Compound, Symmetry, Case, Theory, Remark, Result, observed
WSbO4, Pnc2, -, HSE, -, calculated VBM–CBM gap 0.00 eV, -
Ba2Rh, Fm-3m, -, r²SCAN, -, density of states N(E) averaged over approximately E_F ± 0.2 eV 0.814 states/eV per atom; mean Fermi speed 3.827 10⁵ m/s, -
B19 TiPt, -, under biaxial strain of +1% in the (001) plane, r²SCAN, -, average volume per atom 15.6 Å^3/atom, unstrained TiPt (Pm-3m): volume 16.26 Å³/atom (diffraction)
F6 Hg1 Si1, R3̄, -, SCAN+rVV10, -, effective mass of electrons 0.65 mₑ, -
In7P2As2Sb3, I-4m2, -, AM05, doubtful: it includes the strain energy of another functional's geometry, formation energy from the elements -0.13 eV per atom, -
ordered TaGe₀.₅Si₁.₅, C2, -, LDA, -, calculated VBM–CBM gap 0.00 eV, "TaGe0.5Si1.5 (alloy): band gap 0 eV (metallic, no gap)"
Sc2S3, R-3, at 1.5 GPa, r2SCAN+D3(BJ), -, "lowest ω_opt(Γ) (< 0 if imaginary) 131.7 cm-1; mean high-frequency relative permittivity 7.172; n_avg (long-wavelength limit, mean over directions) 2.678; birefringence (n_e − n_o) -0.118", -
C1 Mg1 Y3, Pm3̄m, at the lattice parameters of MgY₃O, GGA-PBEsol, without LO-TO splitting, maximum zone-center phonon frequency (no LO-TO splitting) 271 cm-1, -
Br6 In1 Mg1 Rb1, P312, -, PBEsol+D3(BJ), -, average volume per atom 32.6 Å^3/atom, -
AuSCl, P-1, -, LDA, without LO-TO splitting, maximum zone-center phonon frequency (no LO-TO splitting) 452 cm-1, -
Mn2 Ta3 Ti4 V1, Amm2, -, GGA-PBEsol, doubtful: the cell and its end members may not have kept one structure, mixing enthalpy with respect to I4/mmm Ti₂V₂Mn and I4/mmm Ti₂Ta₂Mn 31.02 meV atom⁻¹, -
ordered Sr₁.₅Ca₀.₅Mg, P4/mmm, -, r²SCAN, -, "ρ_ab (phonon-limited, 300 K) 22.52 micro-ohm cm; c-axis ρ_e-ph at 300 K 25.89 micro-ohm cm; EPC constant λ 0.260; mean free path of electrons at 300 K 8.554 nm", -
Al3B2N4Sb, R3m, -, MACE-MPA-0 (machine-learned potential), without LO-TO splitting, maximum zone-center phonon frequency (no LO-TO splitting) 1064 cm-1, -
Cd1 Hg4 Se2 Te3, I4̄m2, -, r²SCAN, without LO-TO splitting, maximum zone-center phonon frequency (no LO-TO splitting) 156 cm-1, -
Al1 Cu1 Ni1 Zn1, F4̄3m, -, HSE, -, density of states N(E) averaged over approximately E_F ± 0.2 eV 0.255 states/eV per atom; mean Fermi speed 12.12 10⁵ m/s; Hill shear modulus 54.14 GPa; E_Hill 143.7 GPa; elastic constant C11 165.1 GPa; elastic constant C12 125.6 GPa, -
B3 AlSb, -, under uniaxial strain of -1% in the [111] direction, GGA-PBEsol, -, average volume per atom 29.2 Å^3/atom, unstrained AlSb (F-43m): volume 28.86 Å³/atom (diffraction)
Au1 F1 Rb2, R3̄m, -, vdW-DF2, -, formation energy from the elements -1.80 eV per atom, -
Cd1 O1, P4₂/mnm, -, r²SCAN, -, density ρ 6.196 g/cc; mean nearest-neighbour (NN) spacing 2.173 Å; unit-cell parameter a 6.118 Å; cell parameter along the c axis 3.678 Å; average Cd-site bond length (4 nearest neighbors) 2.207 Å, "Cd1 O1 (Fm-3m): density 8.15 g/cm³ (293 K, crystalline)"
Ga1 Hf4 N2 Zn1, P6̄m2, -, GGA-PBEsol, -, resistivity ρ at 300 K 40.9 micro-ohm cm, -
Cs2 F2 H4 K3 Na1, C2, under biaxial strain of +1.5% in the (001) plane, GGA-PBEsol, -, "lowest ω_opt(Γ) (< 0 if imaginary) -53.20 cm-1; mean high-frequency relative permittivity 2.698; n_avg (long-wavelength limit, mean over directions) 1.643", -
tetradymite (Bi₂Te₂S), -, under +1.12% shear between [11̄00] and [0001], rVV10, without LO-TO splitting, maximum zone-center phonon frequency (no LO-TO splitting) 183 cm-1, -
Cu2 Hg1 Se2 Sn1 Te2, Fmm2, "+1% strain along the [010] axis, no transverse cell relaxation", HSE, doubtful, calculated VBM–CBM gap 0.24 eV, -
Au2 Ga2 S3 Se1, C2, -, r²SCAN, without LO-TO splitting, maximum zone-center phonon frequency (no LO-TO splitting) 347 cm-1, -
Ga4 La2 Mg1 Ni4 Sc1, C2/m, -, HSE, -, formation energy from the elements -0.56 eV per atom, -